Simulation summary

Formula, Symmetry, System, Functional, Volume [Å³/atom], experiment
skippenite (Bi₂Se₂Te), R3̄m, uniaxially strained by +1.2% along [0001], HSE06+D3, 31.2, unstrained Bi2Se2Te (R-3m): volume = 29.43 Å³/atom (diffraction)
MnIrCoAl, P4₂22, -, PBEsol, 12.4, -
Ti2Fe2Rh2GaAl, P-4m2, -, HISS, 12.8, -
TaNbN2, P-3m1, -, optB88-vdW, 11.0, -
MgPd4Zn2Ga, P4/mmm, -, PET-OMat-S (machine-learned potential), 14.9, -
VRh, P4/mmm, uniaxially strained by -1% along [100], LDA, 12.9, unstrained VRh (P4/mmm): volume = 13.58 Å³/atom (diffraction)
Hf₂TiRu, P4/mmm, under biaxial strain of -1.5% in the (001) plane, TPSS, 17.8, -
La₂Li₃AlGa₄, P4̄m2, -, PET-OMat-S (machine-learned potential), 20.4, -
BaLiBi, P63/mmc, -, PBEsol, 32.1, -
indium(III) tungstate, Pbcn, -, PBEsol, 18.9, volume = 18.38 Å³/atom (diffraction)
C₁₂H₁₄Ru, P2₁2₁2₁, at 4.5 GPa, r²SCAN+D3(BJ), 7.0, "C12H14Ru (P212121) at ambient pressure: volume = 8.68 Å³/atom (100 K, diffraction)"
Cu₃TaS₃Te, R3m, uniaxially strained by -1% along [11̄00], MACE-MPA-0 (machine-learned potential), 22.8, -
1T-SiTe2, P-3m1, -, LDA+SOC, 25.9, -
Ti₃TaAl₂C₂, P3m1, under biaxial strain of -0.75% in the (101̄0) plane, PET-OMAD-S (machine-learned potential), 13.6, -
Rh₃Pt₄, Immm, uniaxially strained by +1.2% along [001], PBEsol, 14.4, -
PbGeBr₄, C2/m, -, r²SCAN+rVV10, 32.2, -
neodymium copper oxide, I4/mmm, at 6 GPa, PBEsol, 12.3, Nd2CuO4 (I4/mmm) at ambient pressure: volume = 13.53 Å³/atom (diffraction)
Na₂Li₂RhO₄, C2/m, -, SevenNet-l3i5 (machine-learned potential), 11.5, -
InCuS, R-3m, -, PBEsol, 21.6, -
C₅FeO₅, C2/c, under biaxial strain of -2% in the (001) plane, rVV10, 14.8, unstrained C5FeO5 (C2/c): volume = 16.01 Å³/atom (diffraction)
NaTiTa₂O₆, Fm3̄m, -, MACE-MPA-0 (machine-learned potential), 12.7, -
LiZr₃C₂, P6₃/mmc, -, r²SCAN, 17.4, -
VMoS₂Se₂, R3m, -, rev-vdW-DF2, 18.8, -
Cu2ZnSnS4, Fmm2, -, LDA, 19.2, "Cu2ZnSnS4 (I-4): volume = 20.02 Å³/atom (293 K, diffraction)"